crystal & symmetry & case & experimental value & functional & remark & result \\
\hline
AgPd2AuSb2 & P3m1 & - & - & GGA-PBEsol & - & ρ_calc 11.60 g/cm³; mean nearest-neighbour (NN) spacing 2.820 Å; a 4.647 Å; cell parameter along the c axis 5.827 Å; average distance from the Sb site to its 14 nearest neighbors 3.067 Å \\
NbZrO₄ & P2₁/m, #11 & - & - & GGA-PBE & doubtful & electronic DOS in a window of about ±0.4 eV centered on the Fermi energy 0.541 states/eV per atom \\
SnHfSr₂O₆ & P4/mbm, #127 & - & - & GGA-PBEsol & - & heat of formation -2.87 eV/atom \\
La₂NP & R3̄m, #166 & -1% equibiaxial strain in (0001) & - & GGA-PBE & - & a 3.945 Å; cell parameter along the c axis 20.08 Å; ρ_calc 5.941 g/cm³; mean nearest-neighbour (NN) spacing 2.772 Å; d_min(N–first shell) 2.714 Å; longest N bond length in the first coordination shell 2.714 Å \\
VTiHf₂O₈ & C2/m, #12 & - & - & PET-OMat-S (machine-learned potential) & - & lowest q = 0 optical phonon frequency ν_opt (minus sign if imaginary) -77.97 1/cm \\
anatase-type ZrO₂ & - & -1% equibiaxial strain in (110) & unstrained ZrO2 (P21/c): volume 11.88 Å³/atom (diffraction) & rigid-ion Morse (force field) & - & atomic volume 14.1 Å3/atom \\
BiInNi₃ & P6̄m2, #187 & - & - & MACE-MPA-0 (machine-learned potential) & - & modulus of rigidity (Hill average) 38.84 GPa; E_VRH 103.1 GPa; elastic stiffness coefficient c11 152.3 GPa; elastic stiffness coefficient c12 95.96 GPa; elastic stiffness coefficient c13 47.20 GPa; elastic stiffness coefficient c33 207.8 GPa \\
ordered ZnS₀.₆Te₀.₄ & R3m, #160 & - & - & GGA-PBE & without LO-TO splitting & maximum zone-center phonon frequency (no LO-TO splitting) 315 1/cm \\
ordered Mg₀.₅Cd₀.₅In₂O₄ & F4̄3m, #216 & in the unit cell of MgCdGa₄O₈ & - & HSE06@PBE & - & calculated band gap Eg 3.70 eV \\
ordered In₀.₅Ga₀.₅Se & P6̄m2, #187 & - & - & PBE+D3(BJ) & - & calculated min. direct gap 0.418 eV \\
ordered Sn₀.₂Ge₀.₈S & I4/mmm, #139 & - & - & GGA-PBE & - & ρ_calc 4.404 g/cm³; mean nearest-neighbour (NN) spacing 2.571 Å; a 3.912 Å; cell parameter along the c axis 28.06 Å; average distance from the S site to its 6 nearest neighbors 2.780 Å \\
Al₂Ga₄P₅As & Pmm2, #25 & -0.5% uniaxial deformation along [010] & - & GFN1-xTB (tight binding) & - & E_strained − E_unstrained 0.168 meV per atom; uniaxial stress (+ tensile, − compressive) -0.490 GPa \\